First-principles data

Compound, Symmetry, Theory, Volume [Å³ per atom], experimental value
Zr₂N₂Te, No. 194, r2SCAN+rVV10, 17, -
Nb₃NiIr₄, No. 139, BEEF-vdW, 15, -
NaLi₂Sc₄W₅Co₂, No. 123, r²SCAN, 19, -
Al₇Cr₃Te₁₄, No. 143, r2SCAN+rVV10, 30, -
LaAg₂Sb₂, No. 63, r2SCAN+rVV10, 25, -
KCo4P3, P4/mmm, r²SCAN, 15, -
1T-VS₂, -, r²SCAN, 18, -
Li₂MoTe₂, No. 167, r2SCAN+rVV10, 24, -
LiSr₄AgAs₂Se₂, No. 59, HSE06, 27, -
PbTiGeO₆, No. 14, r2SCAN+rVV10, 11, -
Sc₁₅Hf₆Hg₄Cd₂B₃₆, No. 12, r2SCANh, 12, -
Ga₃AlN₄, No. 11, HSEsol, 12, -
Ga₂S₃, No. 109, r²SCAN, 24, "Ga2S3 (Cc): volume 21.34 Å³/atom (294 K, diffraction)"
NaCu3O4, Pm-3n, r²SCAN, 10, -
MgIn₂HfSe₄, No. 10, r2SCAN+rVV10, 25, -
Tl2TeO3, P-3, r²SCAN, 22, Tl2TeO3 (Pban): volume 20.07 Å³/atom (diffraction)
Sc8InS4, I4/m, r²SCAN, 21, -
MgSiF6, R-3, r²SCAN, 11, -
wurtzite-derived CdGeN₂, -, r²SCAN, 13, -
MgNbRhZn, No. 216, r²SCAN, 15, -
Zn₂Hf₅O₁₂, No. 2, PBE0, 12, -
BiBeO(PO4), P21/c, r²SCAN, 12, -
ZrCoAl₂, No. 63, r²SCAN, 16, -
Pt₂NiAl, No. 139, r2SCAN+rVV10, 14, -